Experiment gives MoGe2 (Pnma) a = 6.343, b = 3.451, c = 8.582 Å (diffraction, on the paper's own axes). Experiment gives MoGe2 (β, MoSi2 type, I4/mmm) a density of 8.91 g/cm³ (X-ray).
Q: What does r²SCAN give for orthorhombic MoGe2 (molybdenum digermanide) in No. 62?
A: The crystal density is 8.497 g/cm³, the mean nearest-neighbour distance is 2.592 Å, the unit cell dimension a is 6.351 Å, the cell parameter along the b axis is 3.461 Å, the c-axis length is 8.578 Å and the average nearest-neighbor distance around Mo (CN = 9) is 2.673 Å.

Q: What does GGA-PBEsol give for the (100) surface of IrCo7Ni2 in C2/m (12.5 Å film)?
A: The work function is 4.5 eV.

Q: What does MS0 give for ZrNbFe2P2 in Pmn21?
A: The DOS within ~0.4 eV of EF is 0.573 states/eV per atom.

Task: estimate the PET-OMat-S (machine-learned potential) result for Mg4SnSb in P4/mmm.
Answer: E_form -0.2 eV/atom

Q: What does r2SCAN+D3(BJ) give for substitutional sodium on the silver site (Na_{Ag}) in orthorhombic AgNCO in No. 63 (25% Na)?
A: The unit cell dimension a is 3.747 Å, the cell parameter along the b axis is 10.55 Å, the c-axis length is 6.011 Å, the mean distance between the dopant and its 2 nearest neighbours is 2.311 Å and the per-atom volume change ΔV/V0 is 0.998 %.

Q: What does HSE06 give for neutral antisite selenium on the scandium sublattice (Se_{Sc}) (site 1 of 2) in monoclinic Sc6Sb3AsSe2 in No. 12 (36-atom cell, from the pure elements) (remark: doubtful: it includes the strain energy of another functional's geometry)?
A: The defect formation energy is 3.5 eV.

Q: What does LDA give for trigonal MnSeTe in No. 156?
A: The total magnetic moment per atom is 0.8 μB/atom.

Task: estimate the GGA-PBEsol result for a (110) film of Ti4FeNi (about 8 Å thick).
Answer: DOS within ~0.2 eV of EF 1.150 states/eV per atom

Task: estimate the WC result for the (100) surface of SrYAgSe3 in P21/m (8.0 Å film).
Answer: ionization energy 5.4 eV

Q: What does LDA give for a nanosheet of trigonal Ta2CSeTe in No. 156 (1 layer) (remark: doubtful)?
A: The work function is 5.3 eV.

Task: estimate the revPBE0 result for tetragonal Cs2MgBr2Cl2 in No. 139.
Answer: stiffness matrix element C44 4.22 GPa, ω_max(Γ) of the simulation cell 232.2 1/cm, mixing energy relative to Cs2MgCl4 and Cs2MgBr4 in the I4/mmm structure -9.220 meV/atom, VRH Poisson's ratio 0.262, aggregate compressional wave velocity VP 2.533 km s⁻¹ and vt (polycrystal) 1.439 km s⁻¹

Task: estimate the r²SCAN result for the (100) surface of orthorhombic CsYbI3 (cesium ytterbium iodide) in No. 62 (8.6 Å film).
Answer: electron affinity 2.2 eV